r2SCAN predicts that Mg4SSe2Te in Pmm2 has a theoretical VBM–CBM gap of 2.4 eV.
HSE06 predicts that LaSb2O4I in P4/mmm has a theoretical VBM–CBM gap of 1.3 eV.
evGW0@r2SCAN predicts that 4H-SnS2 (+1.5% biaxial strain in the (0001) plane) has a theoretical VBM–CBM gap of 2.3 eV. When unstrained SnS2 (4-layer polytype, P63mc) is measured, the band gap is 2.22 eV (optical absorption).
HSE06 gives HfRh2Zn in P4/mmm a theoretical VBM–CBM gap of 0.0 eV.
revPBE0 gives ZnBi2ZrO6 in R3 a theoretical VBM–CBM gap of 5.0 eV.
r2SCAN+D3(BJ) predicts that TiZrSnS6 in Cm has a theoretical VBM–CBM gap of 0.8 eV.
HSE12s gives SrCaRh4Sn4 in Cmmm (+3% uniaxial strain along [001], other dimensions held) a theoretical VBM–CBM gap of 0.0 eV.
HSE06 gives LaScSe2 in R-3m a theoretical VBM–CBM gap of 0.0 eV.
DD-RSH-CAM predicts that ScGa2N3 in Imm2 has a theoretical VBM–CBM gap of 3.9 eV.
PBEsol predicts that BaS2 in I4/mmm has a theoretical VBM–CBM gap of 1.1 eV. Measurements on BaS2 (C2/c) find a band gap of 2.72 eV (nanostructure, diffuse reflectance).
PBEsol predicts that CuIn2 in Fm-3m has a theoretical VBM–CBM gap of 0.0 eV.
LDA gives Hf4CN3 in Cmmm a theoretical VBM–CBM gap of 0.0 eV.
r2SCAN predicts that Ga2Se3 in I41md has a theoretical VBM–CBM gap of 2.3 eV. In the lab, Ga2Se3 (β, Cc) shows a band gap of 1.98 eV (300 K, electrical).
HSE06 predicts that TiPtGe in P63/mmc has a theoretical VBM–CBM gap of 0.0 eV.
SCAN gives AgAuAl2O4 in P-6m2 (at 2.5 GPa) a theoretical VBM–CBM gap of 0.6 eV.
LDA predicts that GeSi3 in I-42d (-3% uniaxial strain along [100]) has a theoretical VBM–CBM gap of 0.0 eV.
HSE06 predicts that H4PbNCl3 in R3 (at 8 GPa) has a theoretical VBM–CBM gap of 2.6 eV.
HSEsol gives ZnCdTe2 in P3m1 a theoretical VBM–CBM gap of 0.2 eV.
vdW-DF3-opt2 gives In2Ga4PSb5 in P3m1 (on the lattice of In2Ga4PAs5) a theoretical VBM–CBM gap of 0.0 eV.
HSE06 predicts that Y4HfRu in P4/mmm (on the lattice of Sc4HfRu) has a theoretical VBM–CBM gap of 0.0 eV.
HSE06 predicts that AuPd in I41/amd has a theoretical VBM–CBM gap of 0.0 eV.
TASK gives YVO4 in I41/amd (+1.5% uniaxial strain along [001], other dimensions held) a theoretical VBM–CBM gap of 3.7 eV. Experimentally, unstrained YVO4 (I41/amd) has a band gap of 3.7 eV (phosphor host, Eu activated).
r2SCAN gives TiMo in Fd-3m a theoretical VBM–CBM gap of 0.0 eV.
revPBE0 gives MgZnO2 in Cmmm a theoretical VBM–CBM gap of 4.5 eV. As measured, Mg0.5Zn0.5O (alloy) has a band gap of 4.5 eV (film, metastable solid solution).